Computed values

8H-SiC (space group P63mc) was studied in r2SCAN+rVV10, where its energy of formation equals -0.32 eV/atom. When SiC (β, cubic, F-43m) is measured, the formation enthalpy is -65.3 kJ/mol (298 K). Na5Mn3Sb2O10 (space group #1) was studied in r2SCAN+U, where its energy of formation equals -1.87 eV/atom. Within DFT-PBEsol, TbCuAs2 (space group #129) is found to have an energy of formation of -0.88 eV/atom. Ca2InTaO6 (space group P21/c) was studied in r2SCAN+rVV10, where its energy of formation equals -3.04 eV/atom. Within HSE06+D3, LiGaW2O8 (space group #13) is found to have an energy of formation of -2.12 eV/atom. Within DFT-r2SCAN, CuPt-ordered Ga2AsP is found to have an energy of formation of -0.47 eV/atom. La5CO4 (space group #71) was studied in DFT-r2SCAN, where its energy of formation equals -2.52 eV/atom. Within r2SCAN+rVV10, AgCdInS3 (space group #9) is found to have an energy of formation of -0.62 eV/atom. Within DFT-r2SCAN, MnFeP2 (space group Pmc21) is found to have an energy of formation of -0.50 eV/atom. Within DFT-r2SCAN, Ag5Au3S4 (space group #1) is found to have an energy of formation of -0.11 eV/atom. GaTa3O9 (space group Pmc21) was studied in r2SCANh, where its energy of formation equals -2.82 eV/atom. Ba2Cu3Sn5 (space group Ibam) was studied in DFT-r2SCAN, where its energy of formation equals -0.39 eV/atom. LiCuIn2Te4 (space group #82) was studied in HSE06+D3, where its energy of formation equals -0.51 eV/atom. Y2FeC2 (space group #12) was studied in DFT-r2SCAN, where its energy of formation equals -0.34 eV/atom. Within DFT-r2SCAN, Na2Sr4N (space group I41/amd) is found to have an energy of formation of -0.25 eV/atom. Within DFT-r2SCAN, Ga4GeSb2Te (space group #82) is found to have an energy of formation of -0.23 eV/atom. Within r2SCANh, hexagonal InGaO3 is found to have an energy of formation of -1.99 eV/atom. Y2Ti2O7 (space group #14) was studied in DFT-r2SCAN, where its energy of formation equals -3.60 eV/atom. As measured, Y2Ti2O7 (Fd-3m) has a formation enthalpy of -3870 kJ/mol (powder, 298.15 K, oxide melt solution calorimetry). Sm3GaO6 (space group #36) was studied in r2SCAN+rVV10, where its energy of formation equals -3.43 eV/atom. LiGe2Te3 (space group #12) was studied in r2SCAN+rVV10, where its energy of formation equals -0.30 eV/atom. AcPtAl (space group #62) was studied in DFT-r2SCAN, where its energy of formation equals -1.03 eV/atom. Within DFT-r2SCAN, B13C2 (space group R-3m) is found to have an energy of formation of -0.09 eV/atom. Within DFT-r2SCAN, CuGa2AsTe2 (space group #119) is found to have an energy of formation of -0.36 eV/atom. Within r2SCAN+rVV10, Cd4ZnTe5 (space group R3m) is found to have an energy of formation of -0.51 eV/atom. Within DFT-r2SCAN, Nb2MnB2 (space group #127) is found to have an energy of formation of -0.64 eV/atom. MgFeGeO4 (space group #62) was studied in r2SCAN+U, where its energy of formation equals -2.16 eV/atom. Within r2SCAN+rVV10, LiVCl4 (space group #12) is found to have an energy of formation of -1.83 eV/atom. Sc2ZnN (space group #194) was studied in DFT-r2SCAN, where its energy of formation equals -1.12 eV/atom. LaNi5Si2 (space group Immm) was studied in DFT-r2SCAN, where its energy of formation equals -0.53 eV/atom. Within DFT-r2SCAN, InAsTe3 (space group P21/c) is found to have an energy of formation of -0.14 eV/atom. Within DFT-r2SCAN, CaRh2Si (space group #62) is found to have an energy of formation of -0.75 eV/atom. Within DFT-r2SCAN, Pd13Te2 (space group #12) is found to have an energy of formation of -0.15 eV/atom.